compound; space group; method; remark; result; experiment
tetragonal Nb2Ti2Te; P4/nmm; r2SCAN+rVV10; the magnetic order is undecided; "largest atomic moment 0.73 μB; magnetisation 0.00 T; size of the spin polarisation at Fermi level 0.00 %; lead of parallel spins over the best other order -8 meV per magnetic atom"; -
L10 NiFe; P4/mmm; r2SCAN meta-GGA; -; "largest atomic moment 2.95 μB; magnetisation 1.85 T; size of the spin polarisation at Fermi level 55 %; lead of parallel spins over the best other order 137 meV per magnetic atom"; "Fe0.5Ni0.5 (alloy, Fm-3m): ordered moment 2.54 μB (single crystal, for Fe, 300 K, disordered, neutron scattering); NiFe (Fm-3m): saturation magnetisation 1.6 T (300 K, saturation flux density, quasi-static)"
cubic Co4Ca3Ge4; I-43m; r2SCAN meta-GGA; -; "largest atomic moment 1.04 μB; magnetisation 0.00 T; size of the spin polarisation at Fermi level 0.00 %; lead of parallel spins over the best other order -29 meV per magnetic atom"; -
monoclinic LiMgCrP2O8; Cm; r2SCAN+U; -; "largest atomic moment 2.41 μB; magnetisation 0.00 T; lead of parallel spins over the best other order -2 meV per magnetic atom"; -
triclinic TaTiMg2O6; P1; r2SCAN+U; the magnetic order is undecided; "largest atomic moment 0.69 μB; magnetisation 0.11 T"; -
tetragonal RuCo3B5; I4_1/amd; r2SCAN meta-GGA; the magnetic order is undecided; "largest atomic moment 0.43 μB; magnetisation 0.00 T; size of the spin polarisation at Fermi level 0.00 %; lead of parallel spins over the best other order -3 meV per magnetic atom"; -
monoclinic iron orthovanadate (FeVO4); C2/m; r2SCAN+U; -; "largest atomic moment 3.89 μB; magnetisation 0.00 T; lead of parallel spins over the best other order -112 meV per magnetic atom"; FeVO4 (P-1): ordered moment 4.51 μB (for Fe, the largest of three sites, along the ellipse's major axis, at 2 K, by neutron diffraction)
orthorhombic Pd3CuO4; Pnnm; r2SCAN+U; -; "largest atomic moment 0.63 μB; magnetisation 0.00 T; lead of parallel spins over the best other order -9 meV per magnetic atom"; -